Computed values

| Crystal | Space group | System | Functional | Mean atomic volume [Å³ per atom] | experiment |
|---|---|---|---|---|---|
| ordered W0.5Mo0.5O3 | Imma, No. 74 | +1% equibiaxial strain in (100) | LDA | 13.8 | - |
| CdLaYO4 | I4mm, No. 107 | - | SevenNet-0 (machine-learned potential) | 15.3 | - |
| ordered ZnSn0.25Ge0.25Si0.5N2 | P1, No. 1 | -3% equibiaxial strain in (001) | PET-OMat-S (machine-learned potential) | 11.2 | - |
| Si2VMo2N5 | R3m, No. 160 | +1.5% [0001] uniaxial strain | PET-OMAD-S (machine-learned potential) | 8.8 | - |
| fcc Co | - | +2.4% equibiaxial strain in (001) | r²SCAN | 11.0 | unstrained Co (Fm-3m): volume 11.13 Å³/atom (diffraction) |
| ordered Cd0.5Zn0.5WO4 | P2, No. 3 | +1.6% equibiaxial strain in (100) | PBEsol | 11.9 | - |
| Sr2TiNbO6 | P4/mmm, No. 123 | -1% equibiaxial strain in (001) | PET-OMat-S (machine-learned potential) | 12.8 | - |
| half-Heusler ScAuSn | F-43m, No. 216 | +1.5% [001] uniaxial strain | CHGNet 0.3.0+D3(BJ) (machine-learned potential) | 22.1 | unstrained ScAuSn (F-43m): volume 22.04 Å³/atom (diffraction) |